Computed values

crystal; space group; system; experiment; theory; result
Hf₃ZnO; No. 63; -; -; r2SCAN meta-GGA; average volume per atom 16.2 Å³/atom
Mg₂ZnAs₂; No. 156; -; -; r2SCAN+rVV10; average volume per atom 19.8 Å³/atom
SrAg₂Au₄; No. 139; (2 1 1) facet; -; r2SCAN meta-GGA; surface energy γ 0.82 J/m2
RhSbTe; No. 198; -; -; r2SCAN meta-GGA; largest principal value of the r2SCAN BTE lattice thermal conductivity tensor at 300 K 16.22 W/(m·K)
Co₂TiGe; No. 225; -; -; r2SCAN+DMFT at 600 K with a fixed double counting, paramagnetic, with an assumed rate for phonons; electrical resistivity at 600 K from dynamical mean-field theory 132 μΩ cm
Fe₃Rh; No. 123; -; -; r2SCAN meta-GGA; bulk modulus B 201 GPa
hexagonal Mn₅Si₃; -; -; -; r2SCAN meta-GGA; bulk modulus B 147 GPa
ZrSnO₄; No. 13; -; -; r2SCAN+rVV10; heat of formation -2.83 eV/atom
BiTaO₄; No. 2; -; band gap 3.06 eV (powder, UV-vis diffuse reflectance); DD-RSH-CAM with spin-orbit coupling; theoretical energy gap 4.47 eV
ScTiN; No. 26; -; -; r2SCAN meta-GGA; "shear modulus 64 GPa; E-modulus 164 GPa"
CoPt₃O₆; No. 65; temperature: 300; -; Boltzmann equation in PET-OMat, on a structure that the potential relaxed and DFT didn't; "MLIP-predicted mean relative line width of the phonon modes at 300 K from the Peierls-Boltzmann equation 0.72 %; off-diagonal fraction κOD/κL at 300 K (phonon Boltzmann transport, MLFF) 0.52 %; four-phonon scattering fraction for heat-carrying phonons at 300 K (BTE, MLIP) 6.4 %; phonon mean-free-path at a normalised accumulated thermal conductivity of 0.5 at 300 K (Peierls–Boltzmann equation, ML interatomic potential) 111.2 nm"
Ag₂AlBS₄; No. 82; -; -; HSE06 hybrid DFT; theoretical energy gap 3.21 eV
ZrNbC2; R-3m; -; -; isotropic Eliashberg theory in PBEsol; Tc (isotropic Migdal–Eliashberg) 3.7 K
Ho₅SiS₅; No. 8; (1 1 1̄) facet; -; r2SCAN meta-GGA; surface energy γ 0.94 J/m2
SnSe5; C2/m; -; -; HSE06 hybrid DFT; average volume per atom 27.6 Å³/atom
Cu₂HgSiSe₃S; No. 8; -; -; HSE06 hybrid DFT; theoretical minimum vertical gap between the valence and conduction bands 1.11 eV